IrAgCu2Al4 [P3m1] (+1.6% uniaxial strain along [0001], other dimensions held) was studied in optB88-vdW, where its N(E) within ~0.2 eV of EF equals 0.232 states/eV per atom.
Co₃CuAl₂ [P3m1] was studied in MACE-MPA-0 (machine-learned potential), where its mean atomic volume equals 12.0 A^3/atom.
Pb₃Mg₃S₂Se₄ [Cm] was studied in r²SCANh, where its computed smallest direct gap equals 1.974 eV.
Within DFT-HSE06, RhNiTi₂Al₄ [Imm2] is found to have a computed band gap of 0.00 eV.
Experiment gives unstrained La4Ti3O12 (R-3) a band gap of 3.95 eV (powder, diffuse reflectance onset). La₄Ti₃O₁₂ [R3̄] (-0.8% (0001) biaxial strain) was studied in GW (G₀W₀@HSE06), where its computed band gap equals 5.10 eV.
Within EAM (force field), Ta₂Mo₅ [R3̄m] is found to have a lowest zone-center optical phonon frequency (negative if imaginary) of 117.2 cm⁻¹.
CsPbH [P2₁/m] was studied in PET-MAD-S 1.6 (machine-learned potential) (remark: without LO-TO splitting), where its ω_max(Γ) equals 1377 cm⁻¹.
Within DFT-PBEsol, PuIr₃B₂ [P6/mmm] (+0.8% (0001) biaxial strain) is found to have a mean atomic volume of 13.3 A^3/atom.
Within DFT-HSE06, PbGe2SSe2 [Imm2] is found to have a computed band gap of 0.73 eV.
Within DFT (LDA), GaAl₂BN₄ [Imm2] is found to have a directional harmonic mean hole mass ⟨1/mh*⟩⁻¹ of 1.345 m0.
Within mBJ, Ca4PdSe6 [R-3c] is found to have a directional harmonic mean hole mass ⟨1/mh*⟩⁻¹ of 0.381 m0.
Within HSEsol, Rb₂O₈IBr [I4̄m2] is found to have a computed band gap of 4.62 eV.
Within DFT-HSE06, BaCu₂O₃ [Cmmm] (remark: doubtful: it includes the strain energy of another functional's geometry) is found to have an E_form of -1.25 eV atom⁻¹.
Within r²SCAN+rVV10, InBNSb [P3m1] is found to have an E_form of 0.20 eV atom⁻¹.
B3 BeTe (+1.6% biaxial strain parallel to (111), zero out-of-plane strain) was studied in CHGNet 0.3.0+D3(BJ) (machine-learned potential), where its ΔE vs. the undeformed cell equals 7.469 meV/atom and its direction-averaged in-plane stress σip (positive for tension) equals 2.765 GPa.
Within M06-SX, Rb₂NaFeBr₆ [Fm3̄m] (remark: not the ground state) is found to have a net spin moment of 0.50 Bohr magnetons per atom.